Simulation summary

1. B2 ZrOs: r2SCAN meta-GGA calculated energy band gap 0.0 eV; vs expt.: band gap = 0 eV (a metal, no gap)
2. AuBe (P2<sub>1</sub>3, cubic): DFT (PBE) calculated energy band gap 0.0 eV; vs expt.: band gap = 0 eV (a metal, no gap)